When MoRuAs₂ [Pmn2₁] is calculated with DFT-r2SCAN, the mass density is 9.20 g/cm^3, the signed distance to the hull of all other phases (positive above) is 151 meV/atom, the cohesive energy per atom is 4.62 eV/atom and the D(EF) is 0.82 per eV per atom.
When germanium phosphide [I4mm] is calculated with r2SCAN+D4, the mass density is 4.84 g/cm^3, the signed distance to the hull of all other phases (positive above) is 121 meV/atom and the D(EF) is 0.27 per eV per atom. Experimentally, GeP (tetragonal high-pressure phase (distorted NaCl), quenched, I4mm) has a density of 4.9 g/cm³ (X-ray density).
We ran DFT-PBE on Tl₃SbS₄ [P-1] and found that its mass density is 5.68 g/cm^3, its signed distance to the hull of all other phases (positive above) is 4 meV/atom and its cohesive energy per atom is 2.92 eV/atom. In the lab, Tl3SbS4 (P1) shows a density of 6.45 g/cm³ (X-ray density, X-ray diffraction).
When FeCo₂P₂ [C2/m] is calculated with DFT-PBE, the mass density is 6.62 g/cm^3, the signed distance to the hull of all other phases (positive above) is 314 meV/atom, the cohesive energy per atom is 4.67 eV/atom and the D(EF) is 0.94 per eV per atom.
We ran DFT-HSE06 on Mn₂TlAsTe [P4/nmm] and found that its calculated Eg (direct) is 0.54 eV.
When WTc₃N₄Cl₈ [C2] is calculated with r2SCAN+U+rVV10, the volume per atom is 20 Å3/atom.
We ran DFT-r2SCAN on cubic lead zirconate and found that its volume per atom is 14 Å3/atom. Measurements on PbZrO3 (Pbam) find a volume of 14.25 Å³/atom (300 K, diffraction).
We ran DFT-r2SCAN on WFeSi [Cmcm] (no spin) and found that its B0 is 307 GPa.